Calculated properties

W4C3 (I4/mmm), P substituting for C (site 2 of 2), 1 in 15 / rev-vdW-DF2 / density of states within about 0.4 eV of the Fermi level: 0.427 states/eV per atom
ordered LaGa0.5Al3.5 (P4mm), point defect Ga_i⁰, supercell size: 30 atoms / r2SCAN meta-GGA / largest shift of a host atom: 0.819 Å
Fe3Si (Fm-3m) / r2SCAN meta-GGA / density of states within about 0.4 eV of the Fermi level: 0.747 states/eV per atom / spin polarisation near the Fermi level: -42.79 % / largest spin moment on one atom: 2.657 μB; vs lab value: ordered moment = 2.4 μB (for Fe)
CdRh2O4 (Fd-3m), neutral Rh-on-Cd antisite, 28-atom cell / GGA-PBEsol / net spin moment of the cell: 3 μB / largest spin moment on one atom: 1.703 μB